DFT results

Task: estimate the SG4 result for a hexagonal Zr2MoB6(10-10) slab (P6/mmm, #191) (t_film = 13.9 Å).
Answer: work function φ 4.0 eV

Task: estimate the vdW-DF3-opt1 result for the Sc_{Ta} defect in tetragonal TaCo2Cu (P4/mmm, #123) (1-in-8 replacement) (remark: doubtful: it includes the strain energy of another functional's geometry).
Answer: substitution energy E_sub -0.4 eV

Q: What does HSE give for orthorhombic KLiCu2Br4 (I222, #23)?
A: The calculated Eg^dir is 4.309 eV.

Q: What does GGA-PBEsol give for rhombohedral AuCu2Sn4 (R-3m, #166)?
A: The near-Fermi-level density of states (DOS, window half-width ≈ 0.2 eV) is 0.401 states/eV per atom.

Q: What does r²SCAN give for MgRhSi2 (Cmcm)?
A: The a is 3.732 Å, the b-axis length is 8.941 Å and the lattice parameter c is 7.238 Å.

Task: estimate the r²SCAN result for a trigonal SrCaCu2P2(11-20) slab (P-3m1, #164) (t_film = 8.0 Å).
Answer: ionisation energy 3.4 eV

Q: What does r²SCAN+D3(BJ)-ATM give for triclinic ordered ReS0.5Te1.5 (P-1, #2)?
A: The average volume per atom is 24 Å^3/atom.

Task: estimate the GGA-PBEsol result for a (0001)-oriented slab of ScZr3In3 (film thickness ~12 Å, plane indexed on the ordered lattice, Cd replacing the outermost In atoms).
Answer: work function φ 4.0 eV

Q: What does PET-OMAD-S (machine-learned potential) give for Li substituting for Mg (site 2 of 3) in Ba2Mg4InGa3 (P-4m2) (1 in 16)?
A: The substitution energy E_sub is 0.3 eV.

Q: What does SG4 give for triclinic Hg2Zn3CdS2Se4 (P1, #1)?
A: The formation enthalpy is -0.5 eV atom⁻¹.

Task: estimate the r²SCAN result for a triclinic Au2Cu13(1 0 0) slab (P-1, #2) (t_film = 10.7 Å).
Answer: work function φ 4.5 eV

Task: estimate the GGA-PBEsol result for the Mg_{In} defect in rhombohedral La4InGa2 (R-3m, #166) (1-in-4 replacement).
Answer: near-Fermi-level density of states (DOS, window half-width ≈ 0.4 eV) 0.927 states/eV per atom

Q: What does vdW-DF3-opt1 give for orthorhombic YNbN2 (Pnma, #62)?
A: The near-Fermi-level density of states (DOS, window half-width ≈ 0.4 eV) is 0.277 states/eV per atom.

Q: What does BLYP give for the neutral v_{Ru} defect in cubic TaRuCoZn (F-43m, #216) (32 atoms per supercell, pure elements as reference) (remark: doubtful: it includes the strain energy of another functional's geometry)?
A: The defect formation energy is 0.6 eV.

Task: estimate the r²SCAN+rVV10 result for orthorhombic Ag3AuIn8 (Ibam, #72).
Answer: near-Fermi-level density of states (DOS, window half-width ≈ 0.4 eV) 0.346 states/eV per atom

Task: estimate the HSE result for a tetragonal Ba3Ti2O6(1 0 1) slab (I4/mmm, #139) (t_film = 3.9 Å).
Answer: work function φ 2.4 eV

Task: estimate the r²SCAN result for the neutral v_{Tl} defect in rhombohedral TlTaF6 (R-3, #148) (32-atom supercell) (remark: doubtful).
Answer: net spin magnetisation per cell 0.250 μB and largest on-site spin moment 0.042 μB

Task: estimate the SOGGA11 result for orthorhombic Mg3Ga13 (Amm2, #38).
Answer: near-Fermi-level density of states (DOS, window half-width ≈ 0.4 eV) 0.365 states/eV per atom

Task: estimate the GGA-PBEsol result for a trigonal ordered Rb0.5K2.5As(11-20) slab (P3m1, #156) (t_film = 14.4 Å).
Answer: surface energy 0.2 J/m²

Task: estimate the HSE result for the (010) surface of BaCaCdAs2 (Cmc21) (8.8 Å film).
Answer: calculated Eg^dir 1.075 eV

Task: estimate the GGA-PBEsol result for Zn substituting for Ge (next to 1 Ge, 2 Ir and 1 Rh) in Ca2IrRhGe4 (Amm2) (1 in 16).
Answer: near-Fermi-level density of states (DOS, window half-width ≈ 0.4 eV) 0.408 states/eV per atom

Task: estimate the BEEF-vdW result for a neutral Y vacancy in YSc3Al2N6 (P-3m1) (48-atom cell, from the pure elements).
Answer: defect formation energy 6.7 eV

Q: What does GGA-PBEsol give for Al3BNP3 (Cm)?
A: The bulk elastic modulus is 106 GPa.

Task: estimate the vdW-DF result for orthorhombic YRhGa (Pnma, #62).
Answer: near-Fermi-level density of states (DOS, window half-width ≈ 0.4 eV) 0.598 states/eV per atom

Task: estimate the LDA result for a tetragonal Ag2TeI4(1 0 1) slab (I4/m, #87) (t_film = 11.0 Å).
Answer: calculated Eg^dir 1.422 eV

Q: What does r²SCAN give for a tetragonal Ti2RhSi2(1 0 0) slab (P4/mbm, #127) (t_film = 6.1 Å)?
A: The mean nearest-neighbor separation is 2.452 Å, the height difference between the highest and lowest nuclei in the film is 5.066 Å and the min. internuclear distance is 2.321 Å.

Q: What does GGA-PBEsol give for tetragonal silver zinc phosphate (I-4, #82)?
A: The average volume per atom is 14 Å^3/atom.
In experiments on AgZnPO4 (P21/c), the volume is 14.08 Å³/atom (296 K, diffraction).

Task: estimate the HSE result for vanadium incorporated on the Cu sublattice in 3R-LaCuO2 (1-in-8 replacement) (remark: doubtful: differences from other cells or methods may come from unequal k-meshes, smearings or other settings).
Answer: largest on-site spin moment 1.504 μB

Task: estimate the N12-SX result for an orthorhombic HfTi2SiO8(0 1 0) slab (Imm2, #44) (t_film = 9.7 Å).
Answer: CBM depth below vacuum 5.1 eV

Task: estimate the vdW-DF-cx result for triclinic Sr2IrPdO6 (P-1, #2).
Answer: near-Fermi-level density of states (DOS, window half-width ≈ 0.4 eV) 0.456 states/eV per atom, spin polarization near the Fermi level -11.45 % and largest on-site spin moment 1.097 μB

Q: What does r²SCAN+rVV10 give for monoclinic YAl2InN4 (P2/m, #10)?
A: The hole eff. mass (directional harmonic avg.) is 0.596 m0.

Task: estimate the HISS result for orthorhombic Mg2Pd3Cu3 (Pmmm, #47).
Answer: near-Fermi-level density of states (DOS, window half-width ≈ 0.4 eV) 0.171 states/eV per atom